[r2SCAN] ordered ZnS₀.₆Se₀.₄ (#160) (remark: doubtful: it includes the strain energy of another functional's geometry): formation enthalpy = -0.9 eV/atom
[r2SCAN+rVV10] In₂AlNAs₂ (#156), at a pressure of 4.5 GPa: density of states within about 0.2 eV of the Fermi energy = 0.118 states/eV per atom
[LDA] ordered In₀.₅Al₀.₅N (#156): volume per atom = 13 Å3/atom
[PBE+D3(BJ)] ordered MoS₀.₇₅SeTe₀.₂₅ (#6), +0.5% uniaxial strain parallel to [010]: d_max from Se to its first coordination shell = 2.537 angstrom, average lateral strain = -0.094 %
[rev-vdW-DF2] ordered MoSe₀.₅Te₁.₅ (#156): volume per atom = 24 Å3/atom
[PBE] MgZn₅O₆ (#156), biaxial ε∥ = +1%, (0001) plane: conduction-band effective mass = 0.20 mₑ
[PBE] KLaZr₂O₆ (#121), biaxial ε∥ = +3%, (100) plane: conduction-band effective mass = 1.37 mₑ
[optB88-vdW] NbSiC₂ (#156), P3m1 configuration, 25% heteroatomic pairs (remark: doubtful: it includes the strain energy of another functional's geometry): configurational energy (P63mc ordering taken as zero) = -87.61 meV/atom
[EAM (force field)] Al: Hill shear modulus = 32.23 GPa, VRH-averaged elastic modulus E = 85.37 GPa, E − E_hcp = -19.01 meV/atom, VRH Poisson's ratio = 0.325, longitudinal sound speed in the polycrystalline material = 6.736 km s⁻¹, polycrystalline shear wave velocity = 3.433 km s⁻¹; vs experimental value: shear modulus = 25 GPa, Young's modulus = 69 GPa (wire), Poisson's ratio = 0.34 (face-centered cubic), longitudinal speed of sound = 6300 m/s, or 6.3 km/s (293 K), transverse speed of sound = 3.04 km/s (polycrystal, 295 K)
[r2SCAN] cubic CsPbBr3 (Pm-3m): conduction-band effective mass = 0.23 mₑ
[PBE] FeSi (#225) (remark: not the ground state): density of states within about 0.2 eV of the Fermi energy = 1.414 states/eV per atom, Fermi-surface average of vF = 2.600 10⁵ m/s, spin polarization near EF = -62.65 %, largest local magnetic moment (spin contribution) = 1.282 μ_B
[WC] ordered KTa₀.₅Nb₀.₅O₃ (#99): computed minimum direct band gap = 2.353 eV
[PET-OMat-S (machine-learned potential)] Cr2WMoN4 (Cm), -1.2% biaxial strain in the (100) plane: strain energy Es = 4.020 meV/atom, average in-plane stress (tensile positive) = -6.387 GPa
[LDA] LaIn3 (Pm-3m): volume per atom = 25 Å3/atom
[PBE] zinc blende SiC, -1% uniaxial strain parallel to [001]: mh* (harmonic average over directions) = 0.490 mₑ, strain energy Es = 1.058 meV/atom, uniaxial normal stress (compression negative) = -3.152 GPa; vs experimental value: unstrained SiC (3C, F-43m): hole mass = 0.45 m_e
[HSE06+D3(BJ)] Rb₂CuSbCl₆ (#164): computed minimum direct band gap = 3.484 eV
[PBEsol] NbAg (Cmme): volume per atom = 17 Å3/atom
[r2SCAN] Ir3Ge7 (Im-3m), -1% uniaxial strain along [001]: volume per atom = 16 Å3/atom
[PBEsol] ordered Hf₀.₂₅Zr₀.₇₅O₂ (#25), biaxial ε∥ = -2%, (100) plane: volume per atom = 11 Å3/atom
[PBEsol] Ta₂O₅ (#139): energy difference ΔE with respect to the Pmm2 phase = 120.2 meV/atom
[PBEsol] Sc2InAlO6 (R3): volume per atom = 11 Å3/atom
[AM05] Ti₂TaMoSi₄ (#25): density of states within about 0.2 eV of the Fermi energy = 0.438 states/eV per atom
[vdW-DF2] zinc blende BeO: formation enthalpy = -3.0 eV/atom; vs experimental value: BeO (P63mc): formation enthalpy = -610.9 kJ/mol (298 K)
[HSE06@PBE] SnBi₄Te₇ (#164) (remark: doubtful: the step to a band edge, which was taken from another method's bands, may not hold here): computed minimum direct band gap = 0.557 eV
[SevenNet-l3i5 (machine-learned potential)] GaN (#194) (remark: doubtful: it includes the strain energy of another functional's geometry): formation enthalpy = -0.1 eV/atom; vs experimental value: GaN (P63mc): formation enthalpy = -130 kJ/mol (a quantity whose measured values have been debated)
[rigid-ion Morse (force field)] ordered Mg₂Ge₀.₅Si₀.₅O₄ (#156): Hill shear modulus = 49.31 GPa, VRH-averaged elastic modulus E = 128.6 GPa, C11 = 145.7 GPa, C12 = 80.87 GPa, C13 = 64.83 GPa, C33 = 311.9 GPa
[PBE0@PBE] AlBP₂, sheet: computed electronic band gap = 3.0 eV
[LDA] ordered Sn₀.₅Ge₀.₅Se₀.₅Te₀.₅ (#6), [100]–[010] shear strain: +1.8% (remark: doubtful: the gap is so narrow that the bands may be inverted): mh* (harmonic average over directions) = 0.258 mₑ
[LDA] SbVS₄ (#156), biaxial ε∥ = -3%, (0001) plane: density of states within about 0.2 eV of the Fermi energy = 0.574 states/eV per atom, spin polarization near EF = 1.29 %, largest local magnetic moment (spin contribution) = 0.478 μ_B
[PBEsol] Hf₂TiNbN₄ (#160), (0001) plane strained biaxially by +2%, remaining dimensions unchanged: density of states within about 0.2 eV of the Fermi energy = 0.407 states/eV per atom, average in-plane stress (tensile positive) = 12.11 GPa
[PBE+U] Rb₄MnNi₃F₁₂ (#166): net spin moment = 0.1 μ_B/atom
[LDA] ordered Na₀.₅Li₀.₅S (#156): computed minimum direct band gap = 0.864 eV